Within r²SCAN, Sn2GeSi2 (R-3m) (-0.8% biaxial strain in the (0001) plane) is found to have an a-axis lattice constant of 4.149 Å, a lattice parameter c of 52.11 Å, a calculated density of 4.698 g/cm³, an average nearest-neighbor distance of 2.492 Å, a minimum first-shell coordination distance d_min of Sn of 2.587 Å and a longest center-to-vertex distance in the Sn coordination polyhedron of 2.828 Å.
ReWS2Se2 (Cm) was studied in r²SCAN+rVV10, where its DOS near E_F (about ±0.2 eV) equals 0.407 states/eV per atom.
YCuInAl₄ (P4/mmm) was studied in GGA-PBEsol, where its enthalpy of formation equals -0.26 eV atom⁻¹.
Within HISS, Ge₁₃C (I-4m2) (under biaxial strain of +2% in the (001) plane) (remark: doubtful) is found to have a calculated VBM–CBM gap of 0.38 eV.
beryllium telluride (F-43m) was studied in GFN1-xTB (tight binding), where its average volume per atom equals 21.4 A^3/atom.
AgZn₂BO₄ (I-42m) was studied in HSE12, where its calculated VBM–CBM gap equals 2.64 eV.
Within rigid-ion Morse (force field), Mg₆TiO₈ (Fm-3m) (+1.5% strain along [001], no Poisson relaxation) is found to have an elastic strain energy of 1.565 meV atom⁻¹ and a uniaxial stress (tension positive) of 3.141 GPa.
Within LDA, K₂NaLiS₂ (P-4m2) is found to have an enthalpy of formation of -1.26 eV atom⁻¹.
CdZn4Te5 (P3m1) was studied in SG4, where its calculated minimum direct band gap equals 0.830 eV.
Nb₃CrC₄ (Pm-3m) (under biaxial strain of +1% in the (001) plane) was studied in GGA-PBEsol (remark: without LO-TO splitting), where its highest-frequency Γ mode without LO–TO splitting equals 636 cm-1.
Within HSE12s, NaHgSbSe₄ (I-4) (remark: doubtful) is found to have a directionally averaged hole effective mass (harmonic mean) of 1.363 mₑ.
Mg₃PBr₃ (Pm-3m) was studied in HSE, where its lowest zone-centre optic mode frequency (negative when imaginary) equals 63.25 cm-1.
Within GGA-PBEsol, In₃As₂Sb (Pmn2₁) is found to have an average volume per atom of 30.2 A^3/atom.
Within r²SCAN, Ti₄NiPd (P4/mmm) is found to have a lowest zone-centre optic mode frequency (negative when imaginary) of 110.4 cm-1.
BaSrCdAs₂ (Cmc2₁) was studied in GGA-PBEsol, where its lowest zone-centre optic mode frequency (negative when imaginary) equals 61.38 cm-1.
CoRhAs2 (Pmn21) was studied in r²SCAN, where its average volume per atom equals 14.5 A^3/atom.
KCsS (P6₃/mmc) was studied in LDA, where its enthalpy of formation equals -1.19 eV atom⁻¹.
Within GGA-PBEsol, HfZrMo₂N₄ (P2/m) is found to have a lowest zone-centre optic mode frequency (negative when imaginary) of 134.8 cm-1.
Within r²SCAN, Ti₄GaSn (P-6m2) (under biaxial strain of -4.5% in the (11-20) plane) (remark: without LO-TO splitting) is found to have a highest-frequency Γ mode without LO–TO splitting of 366 cm-1.
ZrSiC₂ (P6₃mc) was studied in PET-OMat-S (machine-learned potential), where its C44 equals 36.38 GPa and its Hill-averaged Poisson ratio equals 0.346.
calcium difluoride (Pnma) was studied in GGA-PBEsol, where its static dielectric constant κ equals 12.0. As measured, CaF2 (fluorite, Fm-3m) has a static permittivity of 6.81 (at 1 MHz).
Within MACE-MPA-0 (machine-learned potential), MgScNO (Pmma) is found to have an average volume per atom of 12.5 A^3/atom.
Within r²SCAN, Rh₃CuGa₂ (P-3m1) is found to have a calculated VBM–CBM gap of 0.00 eV.
tetragonal plumbous oxide (uniaxial [001] strain of +3%) was studied in DD-PBE0, where its calculated minimum direct band gap equals 3.174 eV. When unstrained PbO (P4/nmm) is measured, the smallest direct gap is 2.84 eV (300 K, optical absorption).